DFT results

Ca$_{2}$Nb$_{2}$O$_{7}$ in Cmc2$_{1}$ by DFT (PBEsol) -> static ε$_{r}$ 37 [measured: Ca2Nb2O7 (monoclinic, P21): static permittivity 45 (constant strain, 33 component)]
Cd$_{2}$Ag$_{3}$ in Immm, -4.5% [001] uniaxial strain by AM05 -> atomic volume 18 Å³/atom
antiperovskite Sc$_{3}$InN in Pm$\bar{3}$m, -1.2% [110] uniaxial strain by r2SCAN meta-GGA (remark: without LO-TO splitting) -> highest optical phonon frequency at Γ 489 cm⁻¹
Ba$_{2}$Au in Fm$\bar{3}$m by SevenNet-0 (machine-learned potential) -> formation energy per atom -0.6 eV/atom
AgAuCuTaTe4 in P222 by r2SCAN+SOC -> orientationally averaged effective hole mass (harmonic average) 0.398 m₀
Sc$_{4}$In$_{2}$AsTe in Cmmm by HSE06 hybrid DFT -> atomic volume 24 Å³/atom
CSe in Pnma, at 1.5 GPa by rVV10 (remark: without LO-TO splitting) -> highest optical phonon frequency at Γ 978 cm⁻¹
RbCaH3 in Pm-3m by optB88-vdW -> atomic volume 18 Å³/atom [measured: volume 18.80 Å³/atom (diffraction)]
SrZrTeO$_{6}$ in P312 by OFR2 -> electron effective mass 0.55 m₀
Cu$_{2}$ZrP$_{2}$ in P$\bar{3}$m1, +4.5% [0001] uniaxial strain by DFT-LDA -> DOS within ~0.2 eV of E$_{F}$ 0.166 states/eV per atom, strain-induced change in total energy 17.97 meV atom⁻¹, axial stress under uniaxial loading (tensile positive) 8.393 GPa
Al$_{2}$TaAsO$_{8}$ in Cmmm by SevenNet-l3i5 (machine-learned potential) -> Hill shear modulus 119.2 GPa, VRH Young's modulus 297.9 GPa, Hill-averaged Poisson ratio 0.250, longitudinal acoustic velocity (polycrystalline average) 7.669 km s⁻¹, shear sound speed (polycrystalline) 4.429 km s⁻¹, Debye characteristic temperature from elastic data 680.2 K
GaAlS$_{2}$Se in Cm, +2.4% [010] uniaxial strain by GW (G0W0@HSE06) -> calculated direct band gap 3.636 eV